[DFT (PBEsol)] Y3MnB7 (Cmcm): net spin moment = 0.01 μB per atom
[DFT (PBE)] VP2O7 (P21, no. 4), -2.4% biaxial strain in the (100) plane: net spin moment = 0.10 μB per atom
[RPBE] MnCdTe2 (Cm, no. 8), +1.5% shear strain between [100] and [010]: net spin moment = 0.00 μB per atom
[DFT (PBE)] BiRuSc2O6 (R3, no. 146), +0.75% biaxial strain in the (0001) plane: net spin moment = 0.10 μB per atom
[r2SCAN meta-GGA] FeW (Cmmm, no. 65), -3.6% biaxial strain in the (001) plane, other dimensions held: net spin moment = 0.00 μB per atom
[BLYP] FeCdSr2O4 (I4/mmm, no. 139), -1.6% biaxial strain in the (100) plane: net spin moment = 0.35 μB per atom
[DFT (PBE)] NiCoFe (Imm2, no. 44), +3% uniaxial strain along [010]: net spin moment = 1.60 μB per atom; vs experiment: unstrained Fe0.333Co0.333Ni0.333 (alloy, Fm-3m): saturation moment per atom 1.702 μB (5 K, SQUID magnetometry)
[r2SCAN meta-GGA] BiMn2As (P-6m2, no. 187): net spin moment = 1.71 μB per atom
[WC] Cu2CdO3 (P3m1, no. 156): net spin moment = 0.06 μB per atom
[DFT (PBE)] FeMo (Cmmm, no. 65): net spin moment = 0.00 μB per atom
[DFT-LDA] Ni5Pt2Fe (P4/mmm, no. 123), +1.5% biaxial strain in the (001) plane: net spin moment = 0.82 μB per atom
[vdW-DF-cx] Sn2VTaS6TeSe (P3m1, no. 156), +2.4% biaxial strain in the (0001) plane: net spin moment = 0.10 μB per atom
[DFT (PBEsol)] NiPtFe2 (Pmm2, no. 25): net spin moment = 1.59 μB per atom
[DFT (PBE)] Co3O4 (Fd-3m), at 1.5 GPa: net spin moment = 0.00 μB per atom
[DFT (PBE)] Ni2CoFe (Pmma, no. 51), on the lattice of FePtNi2: net spin moment = 1.44 μB per atom
[r2SCAN meta-GGA] VCuKO3 (C2/c, no. 15): net spin moment = 0.17 μB per atom